Computed values

V2WMoS8 [Pmm2], neutral Mo-on-V antisite (site 2 of 2), 24-atom cell by PBE+D3(BJ) => average outward breathing displacement of the defect's nearest neighbours 0.042 angstrom, displacement d_max of the most displaced host atom 0.044 angstrom
Cd2STe [No. 156], (11-20) surface plane, d_slab = 8.7 Å by DFT (PBEsol) => surface energy γ 0.22 J/m²
Ta2MoCo [No. 225], (110) surface plane, d_slab = 4.4 Å by DFT (PBE) => E_vac − EF 4.08 eV
cubic CaSnO3 by DFT (PBE) => unit cell dimension a 4.066 angstrom, crystal density 5.107 g/cm^3, average distance from each atom to its closest neighbor 2.202 angstrom, average distance between Ca and its 12 nearest neighbours 2.875 angstrom [lab value: a = 3.945 Å (diffraction); CaSnO3 (perovskite type, Pnma): density = 5.572 g/cm³ (X-ray cell volume)]
ilmenite-type ZnSnO3 [R-3], In substituting for Sn, 1 in 8 by PBE+D3(BJ) => net spin magnetization integrated over the cell 0.993 μB, largest local magnetic moment (spin contribution) 0.087 μB
Ba2YTaO6 [No. 225], substitutional W on the Ta site (W_Ta), substituted fraction x = 1/4 by WC (remark: doubtful) => net spin magnetization integrated over the cell 0.333 μB, largest local magnetic moment (spin contribution) 0.201 μB
zinc-blende SnC, (110) surface plane, 8.9 Å thick hydrogen-passivated film by DFT (r2SCAN) => VBM depth below vacuum 4.64 eV
WMo2ReS8 [No. 25], substitutional P on the S site (P_S) (next to 1 Mo and 2 W), x_P = 6.25% by r2SCAN+D3(BJ) => unit cell dimension a 3.197 angstrom, lattice parameter b 12.01 angstrom, unit cell dimension c 5.497 angstrom, mean dopant-site bond length (CN = 3) 2.427 angstrom, relative variation of the volume per atom -1.489 %
SrCaScRuO6 [R3] by PW91 => magnetic moment 0.30 μB per atom
TiNbAlC [No. 186], (11-20) surface plane, d_slab = 7.7 Å by DFT (PBE) => computed band gap 0.00 eV
MnS [No. 119] by DFT (r2SCAN) => unit cell dimension a 3.947 angstrom, unit cell dimension c 5.467 angstrom
Fe2Co3Ga [No. 123], (110) surface plane, d_slab = 6.0 Å by PET-OMat-S (machine-learned potential) => surface energy γ 1.97 J/m²
Sc3AlN4 [Pmmm], S substituting for N (site 2 of 3), under +0.75% of biaxial strain in the (100) plane ({110} on the underlying cubic axes), 1 in 16 by DFT (PBEsol) => computed energy gap between occupied and unoccupied states 0.000 eV
W3Mo [No. 65], (010) surface plane, d_slab = 6.7 Å by DFT (r2SCAN) (remark: doubtful) => D(E) averaged from about 0.2 eV below to about 0.2 eV above EF 0.744 states/eV per atom
CdHgPCl [No. 160], free-standing 2D crystal, 1L nanosheet by r2SCAN+D3(BJ) (remark: doubtful: it includes the strain energy of another functional's geometry) => formation energy from the elements -0.29 eV per atom
Ga2AlAs3 [No. 156], (11-20) surface plane, d_slab = 6.0 Å by DFT (PBEsol) => E_vac − E_CBM 4.96 eV
C16 Zr2Rh, substitutional Ni on the Rh site (Ni_Rh), substituted fraction x = 1/8 by MACE-MPA-0 (machine-learned potential) => energy of substitution 0.77 eV
Ti2BC, (100) surface slab, ~9 Å thick, indexed on the ordered crystal's axes, outermost Ti replaced by Zr by DFT (PBE) => D(E) averaged from about 0.2 eV below to about 0.2 eV above EF 0.400 states/eV per atom
Sn2CGe [No. 115] by DFT (PBE) => D(E) averaged from about 0.4 eV below to about 0.4 eV above EF 0.212 states/eV per atom
VNbS4 [P-6m2], Co substituting for V, 1 in 4 by SevenNet-0 (machine-learned potential) (remark: doubtful: it includes the strain energy of another functional's geometry) => energy of substitution 2.11 eV
SnSi5 [No. 156] by r2SCAN+rVV10 => computed energy gap between occupied and unoccupied states 0.172 eV
HfSiTe [No. 129], (100) surface plane, d_slab = 3.7 Å by RPBE => D(E) averaged from about 0.2 eV below to about 0.2 eV above EF 0.820 states/eV per atom
HfScN2 [P4/mmm] by PET-MAD-S 1.6 (machine-learned potential) => largest normal-mode wavenumber at the simulation cell's Brillouin-zone center 501.4 cm⁻¹, energy relative to the composition-weighted average of HfN and ScN in their Fm-3m forms -69.18 meV/atom
In2SeS [No. 164], free-standing 2D crystal, 1L nanosheet by PBE+D3(BJ) => harmonic mean of the directional hole effective masses 3.849 m0